DFT results

When SrBiO3 (R-3) is calculated with HSE06, the length of lattice vector a is 6.081 Å, the lattice parameter c is 14.58 Å, the crystal density is 7.352 g/cm^3, the average nearest-neighbor distance ⟨dNN⟩ is 2.201 Å and the mean nearest-neighbour (NN) distance of bismuth for a coordination number of 6 is 2.210 Å.
We ran optB86b-vdW on In5SnBiSb2Te (P1) (remark: doubtful: it includes the strain energy of another functional's geometry) and found that its enthalpy of formation is 0.0 eV atom⁻¹.
When dhcp palladium is calculated with MEAM (force field) (remark: without LO-TO splitting), the top zone-centre optical mode is 194 1/cm.
When VMo2CrO6 (R3) is calculated with HSE06, the mean density of states in a window of roughly ±0.2 eV centred on EF is 0.281 states/eV per atom.
We ran OFR2 on Ti3Ge2Si4 (C222) and found that its mean density of states in a window of roughly ±0.2 eV centred on EF is 0.422 states/eV per atom.
When SrLaAgSe3 (Cmcm) is calculated with MACE-MPA-0 (machine-learned potential), the atomic volume is 28 Å^3/atom.
When InAl7N5P3 (Pm) is calculated with TM (remark: doubtful: the gap is so narrow that the bands may be inverted), the electron effective mass m* is 0.30 m_0.
When ordered MgSnP1.5As0.5 (C2) is calculated with r2SCAN, the electron effective mass m* is 0.15 m_0.
We ran r2SCAN on BaPtInSn2 (Imm2) and found that its enthalpy of formation is -0.7 eV atom⁻¹.
We ran PBEsol on Ag2ZnSiSe3S (Pmn21) (remark: doubtful) and found that its mh* (harmonic average over directions) is 0.353 m_0.
We ran HSE06 on MoSiGe (P3212) and found that its electron effective mass m* is 0.45 m_0.
We ran PBEsol on Al5N2Sb2P (Cm) and found that its mean density of states in a window of roughly ±0.4 eV centred on EF is 0.192 states/eV per atom and its max. Γ phonon freq. (computed cell) is 639.2 1/cm.
We ran PBEsol on Ni2Si (P4/nmm) (remark: doubtful: the average over energy may be far from the value at the Fermi level itself, and can even change the other way) and found that its mean density of states in a window of roughly ±0.2 eV centred on EF is 0.226 states/eV per atom.
When BaBi2ZrO6 (R-3) is calculated with r2SCAN (remark: without LO-TO splitting), the top zone-centre optical mode is 635 1/cm.
We ran PET-MAD-S 1.6 (machine-learned potential) on Ta3Ru4Cu (Pmmm) and found that its atomic volume is 15 Å^3/atom.
When δ-Pd2Al3 (+2% isotropic strain within the (11-20) plane) is calculated with MVS, the calculated bandgap is 0.0 eV.
We ran MS1 on Ba2SeS2 (Cmc21) and found that its atomic volume is 31 Å^3/atom.
We ran r2SCAN on La3SbBi2 (P-3m1) and found that its crystal density is 7.271 g/cm^3, its average nearest-neighbor distance ⟨dNN⟩ is 3.307 Å, its length of lattice vector a is 4.687 Å, its lattice parameter c is 11.48 Å and its La-site bond length averaged over the 6 nearest neighbours is 3.314 Å.
We ran PBE0 on ordered InGa0.5Al0.5O3 (P-6m2) (+2.4% (0001) biaxial strain, out-of-plane dimension fixed) and found that its calculated bandgap is 3.8 eV.
We ran r2SCAN+D3(BJ)-ATM on La4Se3O4 (Amm2) and found that its enthalpy of formation is -3.2 eV atom⁻¹.
We ran PBEsol on VCrB2 (Amm2) and found that its mean density of states in a window of roughly ±0.2 eV centred on EF is 0.547 states/eV per atom and its ⟨vF⟩ is 3.525 10⁵ m/s.
We ran MS1 on HfWGaC (P-3m1) (remark: doubtful: it includes the strain energy of another functional's geometry) and found that its enthalpy of formation is -0.3 eV atom⁻¹.
We ran HSE06 on LiMgH3 (R3c) (sheared by +0.75% between the [11-20] and [1-100] axes) and found that its calculated bandgap is 5.1 eV.
We ran r2SCAN on tellurium dioxide (TeO2) (Fdd2) (+2% isotropic strain within the (001) plane) and found that its lowest optical-branch frequency at the BZ center (negative for an imaginary mode) is 129.3 1/cm, its direction-averaged optical dielectric constant is 4.405 and its mean long-wavelength refractive index is 2.099. Experimentally, unstrained TeO2 (alpha, tetragonal paratellurite, P41212) has an electronic permittivity of 5.38 (single crystal, along c, 300 K, FT-IR reflectance). Experimentally, unstrained TeO2 (phase not stated) has a refractive index of 2.26 (at 633 nm, circularly polarised light).
We ran rSCAN on Mg4VO5 (I4/m) (remark: not the ground state) and found that its maximum atom-resolved spin moment is 2.608 Bohr magnetons.
We ran r2SCAN+SOC on Ti3Rh2Ag (P4/mmm) and found that its maximum atom-resolved spin moment is 0.778 Bohr magnetons and its maximum magnitude of the site-projected orbital moment is 0.008 Bohr magnetons.
When Ba2CdS3 (Immm) is calculated with r2SCAN, the calculated bandgap is 2.3 eV.
When CsRbPb2STe2 (Cm) (sheared by +5.4% between the [001] and [010] axes) is calculated with r2SCAN, the lowest optical-branch frequency at the BZ center (negative for an imaginary mode) is 13.49 1/cm, the direction-averaged optical dielectric constant is 6.147 and the mean long-wavelength refractive index is 2.479.
We ran r2SCAN on HgGaAlS3Se (P1) (-2% isotropic strain within the (010) plane) and found that its atomic volume is 23 Å^3/atom.
When ordered Ba0.5Sr0.5Zn (P4/mmm) is calculated with r2SCAN, the product of resistivity and electron mean free path in the ab plane is 14.70 10⁻¹⁶ Ω m² and the (ρλ)_c is 19.93 10⁻¹⁶ Ω m².
When PbRhF6 (R-3) is calculated with LDA, the mean density of states in a window of roughly ±0.2 eV centred on EF is 0.864 states/eV per atom, the spin polarization around the Fermi energy is -72.75 % and the maximum atom-resolved spin moment is 0.473 Bohr magnetons.
When CaScAu2Ga2 (P-3m1) is calculated with HSE06 (remark: without LO-TO splitting), the top zone-centre optical mode is 226 1/cm.